First-principles data

In experiments on Cu2ZnGeS4 (I-4), the band gap is 2.25 eV (single crystal, spectroscopic ellipsometry at room temperature).
Q: What does G0W0 from PBE give for kesterite Cu2ZnGeS4 (I-4) (on the r2SCAN structure)?
A: The computed band gap is 1.78 eV.

Task: estimate the r²SCAN result for Mn2RhSe4 (Cm, No. 8).
Answer: rms displacement at 298 K (Mn, a) 0.105 Å, rms displacement at 298 K (Mn, b) 0.115 Å, rms displacement at 298 K (Mn, c) 0.109 Å, rms displacement at 298 K (Rh, a) 0.094 Å, rms displacement at 298 K (Rh, b) 0.074 Å and rms displacement at 298 K (Rh, c) 0.079 Å

Task: estimate the r²SCAN result for BaIr2B2 (Fddd).
Answer: quadrupole coupling size (Ir) 714 MHz and highest NQR line (Ir) 364 MHz

Q: What does r²SCAN+rVV10 with HSE06 band edges give for the PdSe2(001)/Cu2ZnSiTe4(001) heterojunction?
A: The conduction offset (film less substrate) is -0.47 eV.

Q: What does r²SCAN give for Ti3Mn2Au (P4/mmm, No. 123)?
A: The field gradient Vzz (Au) is -16.2 ×10²¹ V/m² and the field gradient's asymmetry (Au) is 0.00.

Q: What does r²SCAN give for BaAlOsO6 (P312, No. 149)?
A: The field gradient's asymmetry (Al) is 0.18.

Task: estimate the r²SCAN+rVV10 with HSE06 band edges result for Cmc21 Bi2GeO5(100) on P21/m HfSe3(001) (remark: this method missed its lab check).
Answer: conduction offset (film less substrate) 0.45 eV

Task: estimate the r²SCAN + SOC result for Fe2Pd8Sb (C2/m, No. 12).
Answer: orbital moments (spins along b, Fe) 0.054 μB and orbital moments (spins along [−0.01 0 1], Fe) 0.054 μB

Task: estimate the r²SCAN with HSE06 band edges result for La on Ba's site in Ba3Sn2O7 (I4/mmm) (site 4e at 0 0 0.19, in the growth that favours it most) (remark: further charges may be stable).
Answer: formation energy with Fermi level at valence band top (charge +1) -2.59 eV and formation energy with Fermi level at valence band top (charge 0) 0.93 eV

Task: estimate the r²SCAN result for Nb3Mn8Ir (P3m1).
Answer: field gradient Vzz (Ir) -4.33 ×10²¹ V/m², field gradient's asymmetry (Ir) 0.84, quadrupole coupling size (Ir) 85.4 MHz and highest NQR line (Ir) 47.5 MHz

Task: estimate the r²SCAN with HSE06 band edges result for a Ba antisite on the Y site in tetragonal double perovskite Ba2YTaO6 (defect formation energy minimized over growth conditions).
Answer: formation energy with Fermi level in mid gap 0.67 eV

Task: estimate the r²SCAN result for KPt6AgB2 (P6/mmm, No. 191).
Answer: field gradient Vzz (B) -0.17 ×10²¹ V/m², quadrupole coupling size (B) 0.171 MHz and highest NQR line (B) 0.086 MHz